Computed values

[PBE+D3(BJ)] hafnium titanium sulfide (HfTiS4) (No. 164), (0001) plane strained biaxially by -2%: energy relative to the unstrained structure = 9.704 meV atom⁻¹, mean in-plane normal stress in the tension-positive convention = -3.713 GPa
[PBE] Li-In compound LiIn (No. 227), same cell size and shape as LiCd: average nearest-neighbor distance = 2.909 Å, average nearest-neighbor distance at the 8-coordinate In site = 2.909 Å
[r²SCAN] Fe6TeSe5 (No. 146), under 4 GPa: cell volume per atom = 17.4 Å^3/atom
[PBEsol] manganese metastannate (No. 161): cell volume per atom = 11.7 Å^3/atom [experimental value: MnSnO3 (R-3): volume 12.02 Å³/atom (diffraction)]
[PBEsol] tin monosulfide, ultrathin sheet, uniaxial strain of +3.2% parallel to the shortest primitive vector, no Poisson relaxation (remark: doubtful: the k-points may have missed a band edge, or a crossing of bands): conduction band minimum below the vacuum level = 3.40 eV
[r²SCAN] Sb4Se3Te3, ultrathin sheet, in-plane ε_xx = ε_yy = +4.5%: m_e* = 0.14 m_e
[r²SCAN] α-Ti3Au (Pm-3m): ν_H = 0.423, polycrystalline longitudinal elastic wave velocity v_l = 4.546 km/s, polycrystalline transverse sound velocity = 1.665 km/s, Debye temperature (elastic) = 220.4 K
[LDA] barium strontium copper oxide (BaSrCuO3) (No. 44) (remark: doubtful: it includes the strain energy of another functional's geometry): enthalpy of formation = -2.28 eV atom⁻¹
[PBE+U] vanadium titanium oxide (V2Ti2O7) (No. 46): magnetization M = 0.36 μB/atom
[revTPSS] LaBiFe2O6 (R3): maximum site-projected spin moment = 3.784 μ_B
[PET-OMAD-S (machine-learned potential)] TaNb3N4 (Pmm2): lowest optical-branch frequency at the BZ center (negative for an imaginary mode) = 156.1 cm⁻¹
[PET-OMat-S (machine-learned potential)] Hf3Nb3CN5 (P3m1): second-order elastic constant C44 = 169.4 GPa, ν_H = 0.283, polycrystalline longitudinal elastic wave velocity v_l = 6.378 km/s, polycrystalline transverse sound velocity = 3.508 km/s, Debye temperature (elastic) = 516.2 K
[BLYP] Fe-Pd compound Fe2Pd (No. 139): average DOS within approximately ±0.2 eV of the Fermi level = 0.801 states/eV per atom, Fermi velocity averaged over the Fermi surface = 3.546 10⁵ m/s, spin polarisation near the Fermi level = -61.93 %, maximum site-projected spin moment = 2.762 μ_B
[r²SCAN] hafnium molybdenum nitride (HfMoN2) (No. 164), (10-10) plane strained biaxially by +1.6%: cell volume per atom = 11.1 Å^3/atom
[PBE+D3] Si2CO6 (No. 5), -1.2% uniaxial strain parallel to [010]: m_e* = 0.54 m_e
[PET-OMat-S (machine-learned potential)] ZnMg5SSe5 (No. 6): Voigt–Reuss–Hill shear modulus = 17.21 GPa, polycrystalline Young's modulus (Hill) = 46.01 GPa, ν_H = 0.337, polycrystalline longitudinal elastic wave velocity v_l = 4.605 km/s, polycrystalline transverse sound velocity = 2.283 km/s, Debye temperature (elastic) = 258.4 K
[WC] magnesium rhodium oxide (MgRh4O8) (No. 160): average DOS within approximately ±0.4 eV of the Fermi level = 0.603 states/eV per atom
[PET-OMat-S (machine-learned potential)] cobalt hafnium zirconium silicide (Co4HfZrSi4) (No. 65): cell volume per atom = 13.5 Å^3/atom
[HSE06@PBE] CdIn2S4 (Fd-3m): computed E_g = 1.91 eV [experimental value: band gap 2.35 eV (single crystal, room-temperature optical absorption)]
[PBE+D3(BJ)] Bi-Sn compound BiSn (No. 225): cell volume per atom = 31.3 Å^3/atom
[PBEsol] hafnium trisulfide, ultrathin sheet: lowest optical-branch frequency at the BZ center (negative for an imaginary mode) = 63.36 cm⁻¹
[rev-vdW-DF2] bismuth manganite (No. 221): magnetization M = 0.74 μB/atom [experimental value: BiMnO3 (perovskite): saturation moment per atom 0.72 μB]
[LDA] lead zirconium bromide (PbZrBr6), ultrathin sheet, in-plane ε_xx = ε_yy = +3%: IP = 7.09 eV
[LDA] MgCdBr2I2 (No. 25): cell volume per atom = 33.0 Å^3/atom
[PBE] Mo-Al compound Mo3Al5 (No. 123), under +4.5% shear between [110] and [001]: computed E_g = 0.00 eV
[r²SCAN] rock-salt GaN (Fm-3m), -0.8% uniaxial strain along [111]: computed E_g = 1.12 eV [experimental value: unstrained GaN (wurtzite, P63mc): band gap 3.44 eV (300 K)]
[GFN1-xTB (tight binding)] tin silicide (Sn3Si5) (No. 25): incompressibility = 75 GPa
[PET-OMat-S (machine-learned potential)] titanium zirconium molybdenum silicide (Ti2ZrMoSi4) (No. 6): cell volume per atom = 15.4 Å^3/atom
[PBEsol] Hf2Zr3Ga (P-6m2): average DOS within approximately ±0.2 eV of the Fermi level = 0.873 states/eV per atom
[MACE-MPA-0 (machine-learned potential)] spinel CdGa2O4 (Fd-3m) (remark: without LO-TO splitting): ω_max(Γ) = 670 cm⁻¹
[PET-MAD-S 1.6 (machine-learned potential)] divanadium nitride (No. 141): incompressibility = 242 GPa
[PBE] hafnium diselenide, ultrathin sheet, in-plane ε_xx = ε_yy = +1.6% (remark: without LO-TO splitting): ω_max(Γ) = 216 cm⁻¹